Calculated properties

Al3 Cu1 La1 (No. 107)
functional: PBEsol
volume per atom: 19.3 A^3/atom

As3 In4 P1 (No. 8)
functional: rSCAN
volume per atom: 27.7 A^3/atom

TaCd3 (Pm-3m), +0.5% biaxial strain in the (001) plane
functional: r2SCAN
volume per atom: 19.5 A^3/atom

rock-salt HfN (No. 225)
functional: rev-vdW-DF2
volume per atom: 11.5 A^3/atom
experiment: volume 11.53 Å³/atom (diffraction)

Cd2 Hg3 S3 Te3 Zn1 (No. 8), under biaxial strain of +0.5% in the (001) plane
functional: PBEsol
volume per atom: 28.7 A^3/atom

WPF (P-6m2), at 1 GPa
functional: PBE+D3(BJ)
volume per atom: 14.5 A^3/atom

SnGeSiN4 (Pm), +3% biaxial strain in the (100) plane
functional: PET-OMAD-S (machine-learned potential)
volume per atom: 13.4 A^3/atom

Ga2 N3 Y1 (No. 8), at 5 GPa
functional: PBEsol
volume per atom: 12.9 A^3/atom

Mo1 S5 Ti1 (No. 6)
functional: PET-OMAD-S (machine-learned potential)
volume per atom: 21.8 A^3/atom

Ru3WO8 (R-3), +1.6% biaxial strain in the (0001) plane
functional: PBEsol
volume per atom: 9.7 A^3/atom

Al1 La1 O4 Pb1 (No. 107)
functional: PBEsol
volume per atom: 12.8 A^3/atom

Fe1 K2 O6 Si2 (No. 20)
functional: PBE+U
volume per atom: 15.6 A^3/atom

Ca1 F6 Mg1 Rb2 (No. 225), +1% axial strain in the [001] direction
functional: PET-OMat-S (machine-learned potential)
volume per atom: 16.1 A^3/atom

C4 Nb1 Ta3 (No. 47), +0.75% axial strain in the [001] direction
functional: PET-MAD-S 1.6 (machine-learned potential)
volume per atom: 11.2 A^3/atom

Co2 Nb3 O12 Rb3 (No. 189)
functional: PBE+U
volume per atom: 16.0 A^3/atom

hexagonal GeSb4Te7, under biaxial strain of -1.2% in the (0001) plane
functional: rVV10
volume per atom: 32.7 A^3/atom

HgZnSTe (R3m)
functional: LDA
volume per atom: 25.8 A^3/atom

Pb6 S5 Se1 (No. 12), under biaxial strain of -0.75% in the (010) plane
functional: PET-OMat-S (machine-learned potential)
volume per atom: 27.3 A^3/atom

cubic perovskite SrRuO3
functional: MACE-MPA-0 (machine-learned potential)
volume per atom: 12.6 A^3/atom
experiment: SrRuO3 (Pnma): volume 12.08 Å³/atom (diffraction)

Au2 In6 Sn1 (No. 164)
functional: r2SCAN
volume per atom: 25.8 A^3/atom

CrFeB4 (P-6m2), +1% uniaxial strain along [1-100]
functional: PBEsol
volume per atom: 7.7 A^3/atom

LaRu3Si2 (P6/mmm), +2.4% biaxial strain in the (0001) plane
functional: PET-OMAD-S (machine-learned potential)
volume per atom: 16.4 A^3/atom
experiment: unstrained LaRu3Si2 (P63/m): volume 16.55 Å³/atom (diffraction)

In1 O2 W1 (No. 166)
functional: PBE
volume per atom: 14.2 A^3/atom

Bi5 Sb1 Se6 (No. 156)
functional: PBE+D3(BJ)
volume per atom: 28.7 A^3/atom

Sn4S5Se3 (Cm)
functional: PBE
volume per atom: 26.3 A^3/atom

Br3 Cl3 Cs2 Pb2 (No. 8), under biaxial strain of +0.8% in the (100) plane
functional: LDA
volume per atom: 36.7 A^3/atom

C3 Ti4 (No. 160), +2% axial strain in the [0001] direction
functional: MEAM (force field)
remark: doubtful: it relaxed to a cell whose proportions differ from the given one's by over 8%
volume per atom: 12.1 A^3/atom

Ge2 O6 Sn3 Zn1 (No. 99)
functional: rev-vdW-DF2
volume per atom: 16.5 A^3/atom

Al5InN6 (P31m)
functional: RPBE
volume per atom: 11.6 A^3/atom

Hf1 O4 Sn1 (No. 65)
functional: PET-OMat-S (machine-learned potential)
volume per atom: 12.7 A^3/atom

Ge1 Sn1 (No. 166), +1.5% axial strain in the [11-20] direction
functional: PBE
volume per atom: 30.1 A^3/atom

Al4 As3 Sb1 (No. 156)
functional: GFN1-xTB (tight binding)
volume per atom: 22.5 A^3/atom